Relaxed structures from a DFT study of Ir on Hf's site in HfO2 (P42/nmc)

They can include metastable forms and reference structures, such as a clean host or a free molecule. Learned potentials proposed many of the starting structures, and made any amorphous part.

A periodic cell (Hf47IrO96, charge -2, atomic moments summing to 0.9 μB), relaxed in r2SCAN:
144
Lattice="0 -7.1528 10.4038 7.1528 -10.7293 0 7.1528 10.7293 0" pbc="T T T"
O 4.401 0.795 0.195
O 7.881 -9.841 0.309
O 4.375 -6.249 0.275
O 7.987 -6.219 0.271
O 8.081 -2.744 0.284
O 11.577 -2.71 0.3
O 4.359 -2.63 0.288
O 8.021 0.865 0.299
O 11.598 0.863 0.275
O 4.455 4.381 0.281
O 7.979 4.431 0.267
O 7.916 7.973 0.266
Hf 0.839 -0.977 1.192
Hf 11.573 2.65 1.248
Hf 7.981 -8.065 1.289
Hf 11.628 -4.567 1.28
Hf 4.435 -4.476 1.264
Hf 8.13 -0.962 1.252
Hf 11.652 -0.941 1.297
Hf 4.452 2.558 1.26
Hf 8.043 2.639 1.298
Hf 8.03 6.191 1.271
Hf 8.101 -4.492 1.389
Hf 4.601 -0.903 1.353
O 9.826 -7.536 2.132
O 6.16 -7.601 2.167
O 2.631 -4.199 2.237
O 6.238 -4.214 2.237
O 2.655 -0.741 2.189
O 9.856 -0.63 2.248
O 6.239 2.941 2.225
O 9.821 3.005 2.245
O 9.892 -4.309 2.329
O 6.391 -0.864 2.3
O 13.416 -0.609 2.264
O 6.257 6.485 2.261
O 4.712 0.895 2.794
O 4.422 -5.876 2.939
O 8.139 -2.61 2.905
O 0.847 -2.404 2.918
O 11.621 -2.449 2.925
O 8.081 1.153 2.924
O 11.618 1.189 2.911
O 4.5 4.71 2.946
O 8.033 4.716 2.917
O 7.855 -9.271 3.01
O 8.027 -5.994 2.958
O 4.468 -2.427 2.951
Ir 2.703 1.096 3.144
Hf 6.209 -6.27 3.847
Hf 9.844 -6.373 3.923
Hf 2.666 -6.203 3.92
Hf 13.386 -2.759 3.931
Hf 6.299 -2.735 3.881
Hf 2.64 -2.574 3.86
Hf 9.861 0.865 3.935
Hf 6.25 4.412 3.88
Hf 6.213 -9.876 3.983
Hf 9.874 -2.797 3.978
Hf 6.352 0.793 3.979
O 10.013 -8.227 4.729
O 6.636 -0.981 4.84
O 6.082 -11.682 4.884
O 6.11 -7.99 4.9
O 9.893 -4.58 4.946
O 6.414 -4.513 4.885
O 13.388 -4.548 4.908
O 2.677 -4.326 4.903
O 9.908 -0.931 4.878
O 6.364 2.656 4.884
O 9.92 2.719 4.85
O 2.666 -1.071 5.181
O 7.838 -13.441 5.499
O 4.434 -9.856 5.51
O 8.155 -6.402 5.494
O 11.638 -6.385 5.498
O 4.412 -6.186 5.473
O 8.224 -2.785 5.541
O 11.597 -2.794 5.515
O 4.726 -2.684 5.514
O 4.825 0.714 5.547
O 8.17 0.88 5.522
O 8.128 4.46 5.495
O 7.733 -9.903 5.578
Hf 11.574 -8.227 6.393
Hf 4.419 -8.013 6.429
Hf 8.048 -11.662 6.49
Hf 7.982 -8.153 6.518
Hf 8.025 -4.582 6.469
Hf 11.574 -4.604 6.507
Hf 0.832 -4.484 6.494
Hf 4.418 -4.437 6.503
Hf 8.012 -0.968 6.5
Hf 11.605 -0.962 6.465
Hf 7.981 2.668 6.502
Hf 4.326 -0.956 6.564
O 9.814 -8.125 7.409
O 6.235 -11.686 7.514
O 2.646 -8.089 7.463
O 6.196 -8.07 7.512
O 13.375 -4.552 7.499
O 2.632 -4.544 7.494
O 6.225 -4.519 7.488
O 9.792 -4.543 7.528
O 6.216 -0.994 7.488
O 9.824 -0.957 7.502
O 6.194 2.608 7.488
O 9.735 -11.644 7.673
O 4.425 -6.312 8.048
O 8.011 -13.508 8.092
O 4.428 -9.884 8.085
O 8.002 -9.825 8.128
O 0.83 -6.338 8.082
O 8.004 -6.324 8.091
O 11.575 -6.27 8.098
O 4.374 -2.744 8.09
O 8.008 -2.726 8.102
O 11.589 -2.745 8.088
O 4.401 0.804 8.087
O 7.993 0.818 8.077
Hf 2.634 -6.325 9.048
Hf 6.211 -13.409 9.093
Hf 2.64 -9.877 9.059
Hf 6.189 -9.873 9.075
Hf 9.787 -9.925 9.148
Hf 6.203 -6.332 9.068
Hf 9.8 -6.282 9.079
Hf 13.358 -6.286 9.105
Hf 6.208 -2.749 9.076
Hf 9.806 -2.711 9.08
Hf 6.207 0.823 9.071
Hf 2.603 -2.741 9.164
O 2.421 -8.092 10.013
O 6.185 -15.207 10.075
O 6.114 -11.625 10.087
O 6.247 -8.104 10.127
O 9.789 -8.086 10.059
O 13.354 -8.114 10.084
O 2.594 -4.56 10.093
O 6.182 -4.561 10.078
O 9.796 -4.515 10.104
O 6.155 -0.969 10.078
O 9.761 -0.923 10.087
O 9.858 -11.699 10.194

A periodic cell (Hf19IrO40, charge -1), relaxed in r2SCAN with forces of up to 0.12 eV/Å left:
60
Lattice="3.5764 7.1528 -5.2019 3.5764 7.1528 5.2019 7.1528 -3.5764 -5.2019" pbc="T T T"
O 9.758 2.759 -8.031
O 8.067 4.629 -7.429
Hf 9.978 4.47 -6.51
Hf 6.324 4.479 -6.403
O 6.363 6.352 -5.58
O 6.135 2.665 -5.483
O 9.9 2.703 -5.48
O 13.277 9.81 -5.459
O 9.798 6.184 -5.363
O 4.54 4.631 -5.006
O 8.067 0.947 -4.864
O 7.948 4.421 -4.844
O 11.545 7.959 -4.82
O 8.139 8.084 -4.847
Hf 4.39 2.806 -4.053
Hf 11.613 9.829 -3.985
Hf 8.118 -0.896 -3.949
Hf 7.933 6.269 -3.936
Hf 8.024 2.684 -3.76
Hf 4.409 6.292 -3.819
Hf 8.092 9.799 -3.805
Hf 4.622 -0.878 -3.727
Hf 11.428 6.222 -3.732
O 6.207 5.863 -3.054
O 6.275 10.213 -3.072
O 9.907 2.635 -2.925
O 6.141 2.696 -2.918
O 6.426 -0.926 -2.754
O 9.89 9.736 -2.824
O 9.627 6.26 -2.748
O 4.243 4.356 -2.425
O 8.237 11.706 -2.425
O 4.646 7.991 -2.261
O 7.849 8.079 -2.258
O 4.563 0.748 -2.229
O 8.024 1.062 -2.224
O 8.026 4.268 -2.211
O 11.57 7.867 -2.239
Hf 2.661 0.892 -1.502
Hf 6.098 4.366 -1.457
Hf 6.375 11.707 -1.466
Hf 9.675 8.045 -1.293
Hf 6.302 0.846 -1.174
Hf 2.581 4.471 -1.21
Hf 9.748 4.51 -1.168
Ir 6.244 8.036 -0.881
O 5.873 6.08 -0.513
O 6.612 9.994 -0.525
O 2.499 2.595 -0.406
O 6.341 2.688 -0.245
O 9.829 6.323 -0.16
O 4.349 4.301 0.196
O 7.967 7.995 0.329
O 4.512 8.082 0.319
O 0.745 0.855 0.356
O 8.084 4.542 0.387
Hf 4.509 6.126 1.154
O 6.257 6.459 2.137
O 6.217 9.597 2.117
O 4.335 8.159 2.963

A periodic cell (Hf19IrO40, charge +7, net moment 2 μB), relaxed in HSE06 with forces of up to 0.12 eV/Å left:
60
Lattice="3.5764 7.1528 -5.2019 3.5764 7.1528 5.2019 7.1528 -3.5764 -5.2019" pbc="T T T"
O 10.039 2.882 -7.906
O 9.875 5.993 -7.821
O 7.941 4.418 -7.583
Hf 6.118 4.358 -6.449
Hf 9.617 4.373 -6.442
Hf 9.884 7.879 -6.336
O 6.281 6.207 -5.406
O 6.044 2.571 -5.311
O 9.951 2.681 -5.276
O 13.359 9.963 -5.309
O 9.997 6.012 -5.23
O 8.065 0.919 -5.076
O 8 4.31 -5.065
O 4.401 4.501 -5.039
O 11.671 8.037 -4.945
O 8.315 7.95 -4.751
Hf 4.472 6.26 -4.07
Hf 8.165 6.087 -3.99
Hf 8.354 9.853 -3.955
Hf 7.833 -0.82 -3.923
Hf 11.693 9.869 -3.888
Hf 8.037 2.597 -3.821
Hf 4.488 2.714 -3.823
Hf 11.67 6.283 -3.768
Hf 4.511 -0.979 -3.652
O 6.299 6.385 -2.98
O 2.729 2.505 -2.77
O 6.291 2.569 -2.699
O 9.736 2.607 -2.667
O 9.785 6.454 -2.656
O 9.933 9.731 -2.695
O 4.537 4.423 -2.499
O 8.066 4.495 -2.465
O 8.087 0.686 -2.393
O 11.845 8.082 -2.421
O 7.923 11.456 -2.422
O 4.539 0.677 -2.219
O 5.144 8.612 -2.245
O 7.78 8.505 -2.011
O 6.245 6.361 -1.578
Hf 2.593 0.767 -1.425
Hf 6.317 4.214 -1.33
Hf 2.872 4.618 -1.319
Hf 10.068 8.09 -1.314
Hf 9.743 4.635 -1.224
Hf 6.184 11.789 -1.191
Ir 6.301 8.224 -0.955
O 2.925 2.686 -0.371
O 6.267 9.935 -0.17
O 6.38 2.585 -0.127
O 9.729 6.392 -0.024
O 0.909 0.974 0.212
O 4.766 4.568 0.156
O 7.887 4.579 0.195
O 4.937 7.859 0.293
O 7.545 7.873 0.421
O 2.748 2.8 1.043
Hf 4.32 6.144 1.467
O 6.159 6.226 2.368
O 4.312 8.054 2.798

A periodic cell (Hf19IrO40, charge +6, net moment 3 μB), relaxed in HSE06 with forces of up to 0.22 eV/Å left:
60
Lattice="3.5764 7.1528 -5.2019 3.5764 7.1528 5.2019 7.1528 -3.5764 -5.2019" pbc="T T T"
O 10.027 2.835 -7.934
O 9.816 6.098 -7.832
O 8.01 4.414 -7.569
Hf 6.165 4.368 -6.466
Hf 9.77 4.398 -6.467
Hf 9.886 7.893 -6.361
O 6.298 6.198 -5.403
O 6.093 2.601 -5.303
O 9.941 2.652 -5.313
O 13.364 9.977 -5.324
O 10.002 6.061 -5.249
O 8.067 4.328 -5.064
O 8.035 0.896 -5.048
O 4.402 4.487 -5.018
O 11.693 8.054 -4.919
O 8.295 7.956 -4.786
Hf 4.483 6.249 -4.052
Hf 8.176 6.092 -4.002
Hf 7.834 -0.848 -3.888
Hf 8.051 2.61 -3.867
Hf 8.345 9.845 -3.94
Hf 11.7 9.882 -3.866
Hf 4.5 2.665 -3.813
Hf 11.662 6.274 -3.79
O 6.315 6.354 -2.982
O 2.716 2.56 -2.763
O 6.319 2.553 -2.707
O 9.749 2.6 -2.697
O 9.774 6.457 -2.664
O 9.934 9.744 -2.691
O 4.549 4.401 -2.475
O 8.073 4.484 -2.46
O 8.118 0.654 -2.362
O 11.8 8.086 -2.39
O 7.947 11.464 -2.404
O 4.515 0.761 -2.241
O 4.849 8.469 -2.178
O 7.707 8.557 -2.099
O 6.287 6.349 -1.57
Hf 2.597 0.777 -1.398
Hf 2.844 4.59 -1.351
Hf 6.32 4.206 -1.328
Hf 10.033 8.084 -1.286
Hf 9.749 4.625 -1.235
Hf 6.208 11.794 -1.191
Ir 6.267 8.226 -0.984
O 2.913 2.695 -0.355
O 6.227 9.926 -0.197
O 6.383 2.58 -0.123
O 9.749 6.349 -0.035
O 0.941 0.955 0.225
O 4.789 4.564 0.176
O 7.869 4.583 0.208
O 4.857 7.865 0.324
O 7.604 7.893 0.396
O 2.743 2.811 1.066
Hf 4.332 6.154 1.442
Hf 8.063 6.2 1.53
O 6.169 6.211 2.396
O 4.329 8.065 2.827

A periodic cell (Hf19IrO40, charge +5), relaxed in HSE06 with forces of up to 0.40 eV/Å left:
60
Lattice="3.5764 7.1528 -5.2019 3.5764 7.1528 5.2019 7.1528 -3.5764 -5.2019" pbc="T T T"
O 9.966 2.905 -7.987
O 9.918 5.987 -7.988
O 7.934 4.427 -7.62
Hf 9.606 4.451 -6.469
O 6.171 6.191 -5.512
O 6.205 2.708 -5.413
O 13.388 9.924 -5.385
O 9.874 2.675 -5.342
O 9.833 6.233 -5.336
O 8.032 0.959 -5.004
O 8.041 4.463 -5.031
O 7.991 8.018 -4.999
O 11.772 8.003 -4.968
Hf 4.449 6.219 -4.071
Hf 8.002 -0.812 -3.991
Hf 8.066 6.238 -3.968
Hf 8.063 9.827 -4.025
Hf 4.502 2.693 -3.943
Hf 7.998 2.715 -3.918
Hf 11.668 9.871 -3.887
Hf 11.594 6.35 -3.772
O 6.174 6.798 -2.964
O 2.74 2.668 -2.89
O 6.148 9.322 -2.918
O 9.815 9.786 -2.855
O 6.255 2.654 -2.794
O 9.834 6.385 -2.762
O 9.708 2.701 -2.715
O 4.578 4.563 -2.508
O 7.976 4.628 -2.456
O 7.849 11.498 -2.51
O 4.507 0.722 -2.397
O 8.032 0.762 -2.416
O 11.773 8.136 -2.392
O 8.195 8.084 -2.255
Ir 6.565 8.041 -1.452
Hf 9.681 11.582 -1.431
Hf 6.256 0.787 -1.303
Hf 2.673 0.918 -1.291
Hf 6.284 4.302 -1.313
Hf 2.86 4.555 -1.349
Hf 9.784 4.576 -1.279
Hf 10.054 8.108 -1.276
Hf 6.154 11.745 -1.272
O 4.625 8.023 -0.957
O 6.479 6.377 -0.639
O 6.391 9.698 -0.565
O 2.747 2.781 -0.266
O 6.279 2.562 -0.217
O 9.806 6.34 -0.157
O 4.634 4.522 0.131
O 7.893 11.575 0.118
O 7.95 4.486 0.182
O 7.843 8.042 0.207
O 0.891 0.945 0.267
O 4.563 8.039 0.454
Hf 8.052 6.222 1.345
Hf 4.298 6.156 1.414
O 6.165 6.14 2.229
O 4.422 8.063 2.866

A periodic cell (Hf19IrO40, charge +4, net moment 3 μB), relaxed in HSE06 with forces of up to 0.31 eV/Å left:
60
Lattice="3.5764 7.1528 -5.2019 3.5764 7.1528 5.2019 7.1528 -3.5764 -5.2019" pbc="T T T"
O 9.97 2.834 -7.98
O 9.808 6.086 -7.931
O 7.976 4.46 -7.545
Hf 6.182 4.463 -6.469
Hf 9.752 4.491 -6.518
O 6.263 6.304 -5.476
O 6.133 2.69 -5.372
O 9.977 2.77 -5.39
O 13.393 9.955 -5.4
O 10.006 6.146 -5.322
O 8.055 0.975 -5.028
O 8.064 4.439 -5.016
O 4.423 4.559 -4.979
O 11.73 8.066 -4.92
O 8.298 8.006 -4.787
Hf 8.371 9.88 -3.975
Hf 7.821 -0.771 -3.913
Hf 8.046 2.718 -3.865
Hf 4.514 2.805 -3.855
Hf 8.062 6.187 -3.903
Hf 4.592 6.33 -3.934
Hf 11.746 9.883 -3.899
Hf 11.58 6.32 -3.784
O 6.308 5.952 -2.982
O 2.7 2.565 -2.859
O 9.809 2.504 -2.841
O 6.296 2.636 -2.786
O 9.949 9.731 -2.758
O 9.778 6.457 -2.699
O 4.463 4.401 -2.39
O 8.168 4.408 -2.383
O 11.763 8.063 -2.355
O 8.007 11.447 -2.402
O 8.084 0.674 -2.348
O 4.518 0.726 -2.211
O 4.862 8.153 -2.164
O 7.773 8.211 -2.103
Hf 2.603 0.826 -1.459
Hf 6.306 4.45 -1.393
Hf 2.787 4.637 -1.302
Hf 9.968 8.139 -1.318
Hf 6.248 11.816 -1.264
Hf 6.29 0.823 -1.168
Hf 9.791 4.637 -1.15
Ir 6.308 8.103 -0.916
O 6.323 9.921 -0.5
O 2.806 2.69 -0.353
O 6.389 6.273 -0.426
O 6.369 2.678 -0.206
O 9.747 6.435 -0.082
O 4.614 4.515 0.173
O 0.86 1.002 0.281
O 8.052 4.523 0.271
O 4.851 8.058 0.417
O 7.724 8.098 0.471
O 2.734 2.718 1.091
Hf 4.39 6.212 1.325
Hf 8.001 6.252 1.414
O 6.164 6.246 2.361
O 4.318 8.063 2.857

A periodic cell (Hf19IrO40, charge +3, net moment 2 μB), relaxed in HSE06 with forces of up to 0.24 eV/Å left:
60
Lattice="3.5764 7.1528 -5.2019 3.5764 7.1528 5.2019 7.1528 -3.5764 -5.2019" pbc="T T T"
O 9.888 2.875 -8.07
O 9.97 6.04 -7.921
O 7.952 4.461 -7.579
Hf 9.725 4.406 -6.538
Hf 6.203 4.455 -6.47
Hf 9.881 7.914 -6.311
O 10.035 2.705 -5.453
O 6.244 6.269 -5.512
O 13.29 9.895 -5.48
O 6.059 2.655 -5.449
O 9.9 6.101 -5.294
O 8.053 0.983 -5.039
O 8.044 4.372 -5.043
O 4.344 4.505 -5.044
O 11.702 7.961 -4.951
O 8.13 7.998 -4.803
Hf 4.489 6.227 -3.952
Hf 11.624 9.837 -3.983
Hf 8.035 9.868 -3.955
Hf 8.094 -0.781 -3.93
Hf 4.468 2.769 -3.901
Hf 8.007 6.135 -3.941
Hf 8.049 2.679 -3.821
Hf 4.581 -0.913 -3.73
Hf 11.515 6.28 -3.733
O 6.254 5.895 -3.009
O 6.272 10.204 -3.008
O 9.852 2.523 -2.893
O 2.682 2.556 -2.91
O 6.245 2.843 -2.892
O 9.785 9.648 -2.86
O 9.699 6.485 -2.719
O 7.924 0.951 -2.38
O 4.384 4.422 -2.427
O 8.174 4.415 -2.385
O 11.724 8.06 -2.375
O 8.139 11.677 -2.427
O 4.606 0.798 -2.25
O 4.881 8.049 -2.119
O 7.632 8.06 -2.112
Hf 2.683 0.892 -1.415
Hf 6.276 4.379 -1.443
Hf 6.246 11.718 -1.443
Hf 2.743 4.476 -1.266
Hf 9.957 8.109 -1.332
Hf 9.79 4.604 -1.112
Ir 6.262 8.049 -0.907
O 6.131 6.306 -0.4
O 6.366 9.793 -0.391
O 6.377 2.625 -0.276
O 2.705 2.665 -0.307
O 9.772 6.413 -0.09
O 4.597 4.434 0.157
O 7.96 4.563 0.246
O 0.817 0.94 0.394
O 7.738 8.003 0.435
O 4.777 8.091 0.434
Hf 4.474 6.171 1.296
O 6.259 6.393 2.285
O 4.336 8.15 2.952

A periodic cell (Hf19IrO40, charge +2, net moment 3 μB), relaxed in HSE06 with forces of up to 0.21 eV/Å left:
60
Lattice="3.5764 7.1528 -5.2019 3.5764 7.1528 5.2019 7.1528 -3.5764 -5.2019" pbc="T T T"
O 9.853 2.884 -8.141
O 9.964 6.072 -7.924
O 7.964 4.491 -7.587
Hf 9.769 4.379 -6.589
Hf 6.215 4.536 -6.498
Hf 9.892 7.878 -6.31
O 13.214 9.902 -5.577
O 5.996 2.695 -5.542
O 10.099 2.669 -5.542
O 6.281 6.328 -5.494
O 9.946 6.049 -5.296
O 8.051 1.007 -5.066
O 8.045 4.355 -5.067
O 4.374 4.63 -5.066
O 11.686 7.942 -4.956
O 8.218 7.982 -4.781
Hf 11.624 9.835 -4.05
Hf 4.443 2.871 -4.002
Hf 8.056 -0.75 -3.946
Hf 8.044 6.112 -3.949
Hf 4.533 6.294 -3.877
Hf 7.989 9.8 -3.878
Hf 8.05 2.681 -3.826
Hf 11.528 6.271 -3.73
O 9.891 2.497 -2.987
O 6.208 2.868 -2.988
O 6.306 5.913 -3.014
O 6.217 10.182 -3.014
O 2.717 2.608 -2.892
O 9.82 9.635 -2.937
O 9.709 6.449 -2.722
O 4.383 4.485 -2.456
O 8.14 11.609 -2.457
O 7.913 0.982 -2.402
O 8.186 4.383 -2.405
O 11.711 8.028 -2.384
O 4.594 0.729 -2.214
O 4.809 7.992 -2.076
O 7.711 8.106 -2.073
Hf 2.685 0.893 -1.451
Hf 6.277 4.378 -1.458
Hf 6.246 11.716 -1.458
Hf 9.906 8.139 -1.386
Hf 2.731 4.402 -1.295
Hf 9.783 4.639 -1.109
Ir 6.259 8.047 -0.856
O 6.456 2.615 -0.374
O 6.113 6.206 -0.45
O 6.403 9.888 -0.446
O 2.666 2.61 -0.291
O 9.728 6.466 -0.093
O 4.569 4.311 0.135
O 7.984 4.577 0.245
O 0.726 0.958 0.421
O 7.68 8.033 0.493
O 4.839 8.061 0.493
Hf 4.502 6.069 1.198
Hf 8.146 6.247 1.472
O 6.227 6.335 2.308
O 4.352 8.215 2.989

A periodic cell (Hf19IrO40, charge +1, net moment 2 μB), relaxed in HSE06 with forces of up to 0.28 eV/Å left:
60
Lattice="3.5764 7.1528 -5.2019 3.5764 7.1528 5.2019 7.1528 -3.5764 -5.2019" pbc="T T T"
O 9.84 2.8 -8.047
O 9.986 6.141 -7.947
O 8.04 4.544 -7.515
Hf 6.291 4.459 -6.451
Hf 9.923 4.454 -6.521
O 6.288 6.302 -5.558
O 6.112 2.668 -5.469
O 9.974 2.699 -5.457
O 13.313 9.867 -5.465
O 9.856 6.169 -5.336
O 8.064 0.966 -4.961
O 8.023 4.406 -4.957
O 4.412 4.538 -5.022
O 8.118 8.031 -4.865
O 11.663 7.971 -4.906
Hf 4.455 2.765 -3.962
Hf 11.626 9.829 -3.967
Hf 8.119 -0.83 -3.939
Hf 7.975 6.2 -3.932
Hf 4.455 6.265 -3.912
Hf 8.064 9.828 -3.914
Hf 4.615 -0.907 -3.756
Hf 8.056 2.685 -3.815
Hf 11.487 6.268 -3.75
O 6.222 5.868 -3.052
O 6.297 10.225 -3.053
O 2.667 2.501 -3.018
O 9.889 2.588 -2.901
O 6.219 2.785 -2.911
O 9.832 9.708 -2.855
O 9.687 6.382 -2.75
O 4.329 4.372 -2.408
O 8.196 11.717 -2.412
O 4.597 0.818 -2.29
O 7.991 0.994 -2.318
O 8.114 4.374 -2.316
O 11.635 7.977 -2.319
O 4.745 8.031 -2.201
O 7.772 8.059 -2.206
Hf 2.69 0.898 -1.467
Hf 6.204 4.377 -1.449
Hf 6.323 11.714 -1.447
Hf 2.651 4.488 -1.253
Hf 9.751 8.062 -1.318
Hf 6.312 0.809 -1.168
Hf 9.793 4.55 -1.161
Ir 6.261 8.045 -0.931
O 6.078 6.238 -0.51
O 6.442 9.851 -0.513
O 2.644 2.644 -0.358
O 6.361 2.645 -0.268
O 9.815 6.347 -0.135
O 4.529 4.402 0.178
O 8.01 4.539 0.301
O 7.888 7.992 0.301
O 4.633 8.099 0.304
O 0.81 0.91 0.352
Hf 4.498 6.171 1.241
O 6.283 6.442 2.188
O 4.354 8.136 2.923

A periodic cell (Hf19IrO40, net moment 1 μB), relaxed in HSE06 with forces of up to 0.22 eV/Å left:
60
Lattice="3.5764 7.1528 -5.2019 3.5764 7.1528 5.2019 7.1528 -3.5764 -5.2019" pbc="T T T"
O 9.824 2.792 -8.05
O 8.049 4.555 -7.497
Hf 9.957 4.464 -6.537
Hf 6.304 4.471 -6.433
O 6.136 2.659 -5.479
O 9.953 2.707 -5.47
O 6.324 6.322 -5.547
O 13.322 9.837 -5.465
O 9.846 6.183 -5.372
O 4.481 4.567 -5.006
O 8.085 0.955 -4.925
O 8.004 4.415 -4.923
O 8.135 8.05 -4.888
O 11.612 7.988 -4.883
Hf 4.438 2.768 -3.993
Hf 11.626 9.831 -3.961
Hf 8.116 -0.86 -3.934
Hf 7.98 6.228 -3.929
Hf 4.453 6.281 -3.878
Hf 8.066 9.812 -3.879
Hf 8.053 2.685 -3.802
Hf 11.505 6.262 -3.779
O 2.669 2.514 -2.998
O 6.231 5.898 -3.031
O 6.288 10.197 -3.033
O 9.894 2.604 -2.905
O 6.209 2.767 -2.912
O 9.848 9.719 -2.855
O 6.389 -0.984 -2.778
O 9.709 6.351 -2.781
O 4.322 4.388 -2.403
O 8.201 11.704 -2.406
O 4.583 0.821 -2.304
O 8.006 0.998 -2.291
O 8.096 4.371 -2.29
O 4.707 8.03 -2.265
O 11.625 7.963 -2.298
O 7.813 8.06 -2.268
Hf 2.69 0.896 -1.473
Hf 6.185 4.406 -1.438
Hf 6.34 11.685 -1.435
Hf 9.718 8.053 -1.335
Hf 6.304 0.844 -1.184
Hf 2.64 4.474 -1.235
Hf 9.799 4.517 -1.181
Ir 6.261 8.045 -0.96
O 6.048 6.183 -0.437
O 6.475 9.907 -0.441
O 2.61 2.623 -0.348
O 6.35 2.676 -0.265
O 9.826 6.334 -0.171
O 4.458 4.374 0.196
O 0.797 0.892 0.324
O 8.061 4.525 0.322
O 7.909 7.992 0.27
O 4.611 8.1 0.271
Hf 4.512 6.171 1.212
Hf 8.173 6.253 1.419
O 6.28 6.428 2.208
O 4.368 8.127 2.906

A periodic cell (Hf19IrO40, charge -1), relaxed in HSE06 with forces of up to 0.15 eV/Å left:
60
Lattice="3.5764 7.1528 -5.2019 3.5764 7.1528 5.2019 7.1528 -3.5764 -5.2019" pbc="T T T"
O 9.739 2.57 -8.163
O 8.101 4.672 -7.521
Hf 6.252 4.452 -6.641
Hf 9.839 4.555 -6.389
O 6.395 2.755 -5.557
O 9.814 2.624 -5.525
O 6.302 6.175 -5.495
O 13.433 9.852 -5.521
O 9.746 6.42 -5.439
O 8.023 0.891 -4.991
O 4.396 4.435 -4.963
O 11.736 7.974 -5.007
O 8.167 4.475 -4.946
O 7.867 8.088 -4.81
Hf 11.621 9.802 -4.063
Hf 8.048 -0.858 -3.986
Hf 4.444 2.639 -3.966
Hf 8.031 6.23 -4.008
Hf 8.044 2.691 -3.94
Hf 8.08 9.882 -3.88
Hf 4.432 6.242 -3.845
Hf 11.53 6.27 -3.796
O 6.239 2.571 -2.964
O 9.931 10.164 -3.047
O 2.682 2.794 -2.944
O 9.86 2.868 -2.947
O 6.316 6.338 -2.882
O 6.212 9.759 -2.88
O 6.368 -0.857 -2.83
O 9.692 6.293 -2.797
O 8.161 0.968 -2.408
O 7.945 4.414 -2.387
O 4.512 4.533 -2.361
O 11.52 8.048 -2.401
O 7.97 11.636 -2.386
O 4.431 0.861 -2.254
O 4.365 7.711 -2.161
O 8.243 8.514 -2.174
Ir 6.314 8.055 -1.719
Hf 6.331 0.945 -1.465
Hf 9.735 4.42 -1.411
Hf 2.63 4.506 -1.443
Hf 2.674 0.891 -1.176
Hf 6.234 4.631 -1.236
Hf 9.84 7.96 -1.152
Hf 6.295 11.45 -1.225
O 6.294 2.648 -0.352
O 6.385 9.609 -0.355
O 2.719 2.79 -0.305
O 6.335 6.478 -0.327
O 9.977 6.109 -0.237
O 4.637 4.541 0.243
O 8.009 4.512 0.214
O 1.124 0.865 0.414
O 4.136 8.131 0.432
O 8.46 7.993 0.456
Hf 4.446 6.312 1.225
Hf 8.032 6.253 1.367
O 6.191 6.306 2.302
O 4.476 8.233 2.994

A periodic cell (Hf19IrO40, charge -2, net moment 1 μB), relaxed in HSE06 with forces of up to 0.27 eV/Å left:
60
Lattice="3.5764 7.1528 -5.2019 3.5764 7.1528 5.2019 7.1528 -3.5764 -5.2019" pbc="T T T"
O 9.782 2.289 -8.223
O 8.11 4.423 -7.49
Hf 6.28 4.538 -6.42
Hf 9.778 4.664 -6.395
O 9.724 2.789 -5.564
O 6.394 2.725 -5.488
O 13.601 9.778 -5.535
O 6.312 6.365 -5.428
O 9.734 6.458 -5.398
O 8.064 0.988 -4.962
O 11.627 8.107 -5.014
O 7.943 8.237 -5.029
O 8.059 4.592 -4.872
O 4.766 4.463 -4.844
Hf 7.989 -0.784 -4.026
Hf 4.424 2.671 -3.903
Hf 8.046 2.78 -3.905
Hf 4.483 6.233 -3.893
Hf 11.5 6.374 -3.881
Hf 7.985 6.482 -3.926
Hf 11.616 9.871 -3.894
Hf 8.098 9.867 -3.812
O 2.593 2.549 -2.966
O 9.867 2.576 -2.973
O 6.225 2.621 -2.888
O 9.763 5.944 -2.925
O 6.308 5.986 -2.9
O 6.19 9.75 -2.909
O 6.279 -0.906 -2.847
O 9.874 9.97 -2.842
O 8.248 8.051 -2.55
O 8.014 0.95 -2.414
O 11.475 7.915 -2.375
O 4.45 0.883 -2.342
O 4.41 4.292 -2.252
O 4.259 7.589 -2.272
O 8.061 11.606 -2.294
O 8.046 4.149 -2.167
Hf 6.253 1.04 -1.36
Hf 6.214 4.538 -1.363
Hf 6.2 11.709 -1.403
Hf 2.664 0.967 -1.31
Hf 9.853 4.466 -1.289
Hf 2.597 4.566 -1.293
Ir 5.427 8.778 -1.294
Hf 9.747 8.118 -1.238
O 2.439 2.726 -0.367
O 9.982 6.285 -0.339
O 6.562 10.016 -0.288
O 6.27 2.773 -0.207
O 6.294 6.008 -0.015
O 4.22 4.46 0.323
O 8.284 8.022 0.336
O 4.477 8.091 0.34
O 0.885 0.896 0.37
O 8.372 4.462 0.369
Hf 4.587 6.228 1.338
Hf 8.02 6.265 1.305
O 6.314 6.194 2.449
O 4.479 7.856 2.916
